ordered SnS0.5Te0.5 (space group #123), pressure: 1 GPa | MACE-MPA-0 (machine-learned potential) (remark: without LO-TO splitting) | highest zone-center phonon: 118 cm-1
KCu4S3 (space group P4/mmm) | PBEsol | lattice constant a: 3.816 Å | lattice constant c: 9.196 Å | density: 4.829 g/cm³ | mean distance to the nearest neighbour: 2.424 Å [measured: a = 3.899 Å, density 4.565 g/cm³ (tetragonal, X-ray density)]
CsBrF6 (space group R-3) | vdW-DF-C09 (remark: without LO-TO splitting) | highest zone-center phonon: 522 cm-1 [measured: highest zone-centre phonon 562 cm⁻¹ (powder, Raman)]
ordered Si0.5Ge0.5 (space group #119) | revTPSS | density of states within about 0.2 eV of the Fermi level: 0.360 states/eV per atom
diplatinum silicide (space group #225) | SevenNet-l3i5 (machine-learned potential) | shear modulus (Hill average): 16.70 GPa | Young's modulus (Hill average): 48.80 GPa | elastic constant C11: 217.9 GPa | elastic constant C12: 203.3 GPa | elastic constant C44: 28.80 GPa
TiTa2NbC4 (space group #8) | SevenNet-l3i5 (machine-learned potential) | shear modulus (Hill average): 173.6 GPa | Young's modulus (Hill average): 436.2 GPa
AgAlTe2 (space group I-42d), +2.25% biaxial strain in the (001) plane, other dimensions held | PBE+D3(BJ) | calculated smallest direct gap: 1.137 eV [measured: unstrained AgAlTe2 (chalcopyrite, I-42d): band gap 2.2 eV]
ordered Ge0.5Si0.5O2 (space group #31), under +4.5% shear between [001] and [100] | rigid-ion Morse (force field) (remark: without LO-TO splitting) | highest zone-center phonon: 1006 cm-1
Ir2PdNiSi4 (space group #6) | CHGNet 0.3.0 (machine-learned potential) | volume: 14.1 Å³/atom
SrHfMn2Ga10 (space group #47), (001) plane strained biaxially by +2.4% | LDA | calculated band gap: 0.00 eV
CdHg2Te3 (space group #5), uniaxial strain ∥ [100]: +3% | MACE-MPA-0 (machine-learned potential) | energy relative to the unstrained cell: 2.493 meV/atom | uniaxial stress, positive in tension: 0.815 GPa
Fe2CoPtNi8 (space group Amm2), -3.6% uniaxial strain along [001], other dimensions held | PBEsol | magnetic moment: 1.01 μB/atom
Ag3Cu3AlSn (space group #6), (001)-plane biaxial strain: +3.6%, cell clamped out of plane | r2SCAN | density of states within about 0.2 eV of the Fermi level: 0.274 states/eV per atom
Zr2SiGe (space group Pmmm), on the lattice of Ti2SiGe | PBEsol (remark: doubtful) | density of states at the Fermi level: 0.355 states/eV per atom
Rb4SeS4 (space group #215) | MACE-MPA-0 (machine-learned potential) | lowest optical phonon at the zone centre (negative if imaginary): 30.68 cm⁻¹
gallium monophosphide | PBEsol | bulk modulus: 85 GPa [measured: bulk modulus 89 GPa (cubic)]